Simulation summary

PET-OMAD-S (machine-learned potential) run on SrAu2 (space group P6/mmm) finished: lowest optical phonon at the zone centre (negative if imaginary) = 57.56 cm⁻¹
PET-OMAD-S+D3(BJ) (machine-learned potential) run on WSSe (space group P-6m2), under an applied pressure of 1.5 GPa finished: volume = 17.3 Å³/atom
DFT-LDA run on NbW2MoS5Te3 (space group Pm), -3% isotropic strain within the (001) plane finished: volume = 19.2 Å³/atom
PBE0 run on wurtzite indium nitride (space group P63mc) finished: calculated smallest direct gap = 1.393 eV [expt.: band gap 0.7 eV (approximate)]
GGA-PBE run on ordered NbSe1.5Te0.5, nanosheet, +3% equibiaxial in-plane strain (remark: doubtful) finished: work function = 5.47 eV
GGA-PBEsol run on rutile tin dioxide finished: volume = 12.2 Å³/atom [expt.: volume 11.97 Å³/atom (diffraction)]
GGA-PBEsol run on Sc4InGaN6 (space group Pm) finished: mean distance from the Ga site to its 6 nearest neighbours = 2.210 Å
RPBE run on scandium oxide (space group R-3c), in the unit cell of Y2O3 (remark: doubtful) finished: hole mass (harmonic mean over directions) = 1.242 m_e
DFT-LDA run on CsMnI3 (space group P63/mmc), +1.2% shear strain between [1-100] and [0001] finished: magnetic moment = 0.00 μB/atom
GGA-PBE run on CsAgF3 perovskite (space group I4/mcm), +3% isotropic strain within the (001) plane finished: calculated band gap = 0.00 eV
PBE+D3(BJ) run on ordered W0.25Mo0.75SSe (space group Pm) finished: shortest distance from Se to its first shell of neighbours = 2.522 Å, longest distance from Se to its first shell of neighbours = 2.534 Å
GGA-PBEsol run on CoCu2Al (space group Immm), +0.75% biaxial strain in the (001) plane finished: calculated band gap = 0.00 eV
MACE-MPA-0+D3(BJ) (machine-learned potential) run on YGaO3 (space group C2/m) finished: shear modulus (Hill average) = 52.11 GPa, Young's modulus (Hill average) = 137.8 GPa, Poisson's ratio (Hill average) = 0.322, longitudinal speed of sound in a polycrystal = 6.286 km/s, transverse speed of sound in a polycrystal = 3.220 km/s, elastic Debye temperature = 449.3 K
HSE run on K5AgSe3 (space group P-62m) finished: calculated band gap = 1.92 eV
GGA-PBEsol run on ordered K0.5Cs0.5Cl0.5I0.5 (space group P4/mmm), under an applied pressure of 0.5 GPa finished: lattice constant a = 5.071 Å, lattice constant c = 6.786 Å, density = 3.181 g/cm³, mean distance to the nearest neighbour = 3.393 Å, shortest distance from Cl to its first shell of neighbours = 3.393 Å, longest distance from Cl to its first shell of neighbours = 3.586 Å
DFT-LDA run on PtPd2NiSi4 (space group Pm), +1.5% biaxial strain in the (001) plane, other dimensions held finished: density of states within about 0.2 eV of the Fermi level = 0.290 states/eV per atom, energy relative to the unstrained cell = 7.783 meV/atom, mean in-plane stress, positive in tension = 5.746 GPa